DFT results

crystal; space group; system; experimental value; functional; remark; result
AgP₂VSe₆; No. 5; -; saturation moment per atom = 0.15 μB (isothermal magnetization); rev-vdW-DF2; -; net magnetic moment μ 0.20 μB per atom
TaIrO₄; No. 31; -; -; r²SCAN; -; "a 3.118 Å; lattice parameter b 9.258 Å; unit cell dimension c 4.708 Å"
stishovite (SiO2); P42/mnm; (001) surface, 12.1 Å film; SiO2 (amorphous): mean surface energy = 0.27 J/m² (surface enthalpy); PBEsol+D3; doubtful: it includes the strain energy of another functional's geometry; surface energy 3.28 J/m2
(001)-oriented rock-salt ZrN surface; -; 6.9 Å thick film; -; GGA-PBE; -; DOS near EF (about ±0.2 eV) 0.330 states/eV per atom